DFT results

| formula | symmetry | system | theory | cell volume per atom [Å³ per atom] | lab value |
|---|---|---|---|---|---|
| Ag3SiTe4 | Pmn21 | - | r²SCAN | 30.4 | - |
| C4H10NO5Re | Pca21 | - | HSE06+D3 | 9.5 | volume 9.40 Å³/atom (100 K, diffraction) |
| Sc3RuIr2Al3 | P-62m | - | MACE-MPA-0 (machine-learned potential) | 16.6 | - |
| Ti2Si3 | P-4c2 | - | GGA-PBEsol | 16.3 | - |
| CoIr3 | Pm-3m | - | MS2 | 13.1 | - |
| Ti6MnCo | I4/mmm | at 4.5 GPa | GGA-PBEsol | 14.1 | - |
| CdHg2Te3 | F222 | - | r²SCAN | 28.1 | - |
| Nb6MnMg | Pm-3 | - | HSE | 16.9 | - |